optB86b-vdW predicts that Ti2Mo2SeTe7 (P3m1) has a mean density of states in a window of roughly ±0.4 eV centred on EF of 0.469 states/eV per atom. DFT (PBEsol) gives ZnZrH6 (R-3m, rhombohedral) (P = 10 GPa) a lattice parameter a of 3.264 angstrom, a c of 15.99 angstrom, a crystal density of 5.492 g cm⁻³, an avg. NN distance rNN of 1.844 angstrom, a min. Zn–1NN distance of 1.705 angstrom and a largest Zn–ligand distance in the first coordination shell of 1.705 angstrom. RPBE gives CaIn2P2 (P63/mmc) (remark: without LO-TO splitting) a highest optical phonon frequency at Γ of 282 cm-1. DFT (PBEsol) predicts that La2Pd2ZnSn (Pc, monoclinic) (biaxial ε∥ = -2.4%, (100) plane) has a mean density of states in a window of roughly ±0.4 eV centred on EF of 0.697 states/eV per atom, an energy relative to the unstrained structure of 5.602 meV/atom and an average in-plane normal stress (+ tensile, − compressive) of -1.768 GPa. MEAM (force field) predicts that MnFeNi (Cm, monoclinic) has an arithmetic mean of the Voigt and Reuss shear moduli of 55.14 GPa, an isotropic Young's modulus in the Voigt–Reuss–Hill (VRH) scheme of 148.8 GPa, a Poisson's ratio (Hill) of 0.349, a longitudinal wave speed cL in a polycrystal of 5.457 km s⁻¹, an isotropic aggregate VS of 2.628 km s⁻¹ and a ΘD (elastic) of 386.9 K. When MnFeNi (alloy, Fm-3m) is measured, the shear modulus is 76.1 GPa (293 K). PET-OMat-S (machine-learned potential) gives paratellurite (TeO2) (biaxial ε∥ = -0.8%, (001) plane) an energy relative to the unstrained structure of 0.467 meV/atom and an average in-plane normal stress (+ tensile, − compressive) of -0.594 GPa. DFT (r2SCAN) predicts that NiFe (P4/mmm, tetragonal) has a mean density of states in a window of roughly ±0.2 eV centred on EF of 0.958 states/eV per atom, a spin polarisation near the Fermi level of -72.03 % and a largest local magnetic moment (spin contribution) of 2.854 μ_B. When Fe0.5Ni0.5 (alloy, Fm-3m) is measured, the ordered moment is 2.54 μB (single crystal, for Fe, 300 K, disordered, neutron scattering). r²SCAN+D3(BJ) predicts that ZnAl2GeO6 (P-6m2, hexagonal) (P = 4.5 GPa) has a V/N of 9.9 Å^3/atom. DFT (PBE) predicts that Sr2RuO2S2 (Imm2, orthorhombic) has a largest O–ligand distance in the first coordination shell of 2.008 angstrom. HSE03 gives Sb2SeTe2 (C2/m, monoclinic) ((001) in-plane biaxial strain of +1.5%, no out-of-plane cell relaxation) a computed direct band gap of 0.289 eV. When unstrained Sb2SeTe2 (alloy, R-3m) is measured, the band gap is 0.42 eV (98 K, FTIR). DFT (PBEsol) gives Pb2Mg2SeTe3 (Pmmm, orthorhombic) a V/N of 28.8 Å^3/atom. DFT (PBEsol) gives Ti3Nb2Al3 (P6_3/mcm, hexagonal) (biaxial ε∥ = +0.75%, (10-10) plane) a mean density of states in a window of roughly ±0.4 eV centred on EF of 0.882 states/eV per atom, an energy relative to the unstrained structure of 0.442 meV/atom and an average in-plane normal stress (+ tensile, − compressive) of 1.098 GPa.